DFT results

## MgRuB (#70)
DFT-r2SCAN results
formation energy: -0.29 eV per atom

## Co8GaO4(PO4)3F4 (P1)
r²SCAN+U results
formation energy: -1.96 eV per atom

## Sc3Ir2In3 (#189), (10-10) face
r²SCAN+rVV10 results
surface energy: 1.53 J/m²

## Ti8NiZn3 (#123)
DFT-r2SCAN results
magnetic moment: 0.00 μB per atom

## ScTiSb (#129)
DFT-r2SCAN results
shear modulus: 48 GPa
Young's modulus: 123 GPa

## LiI (P63mc), (10-10) surface, atoms: as cut
band alignment in G0W0 (on r²SCAN's bands) results
ionisation energy by G0W0: 7.87 eV
lab value: LiI (Fm-3m): ionisation energy 7.3 eV (photoemission threshold)

## Ti2NbZn (#139)
DFT-r2SCAN results
bulk modulus: 125 GPa

## In3Te2Se2 (#166)
r²SCAN+rVV10, for its lowest face results
surface energy: 0.15 J/m²
work function: 5.00 eV

## Mn2GeSe4 (#62)
r²SCAN+rVV10 results
volume: 23.0 Å³ per atom
lab value: volume 23.35 Å³/atom (diffraction)

## Rb2K2OBr2 (#139)
r²SCAN+rVV10 results
shear modulus: 8 GPa
Young's modulus: 22 GPa

## MgHf4N5 (#12), (31-2) face
DFT-r2SCAN results
work function: 1.94 eV

## Pb5Cu10Hg3Zn2S20 (#5)
DFT-HSE06 results
theoretical band gap: 0.00 eV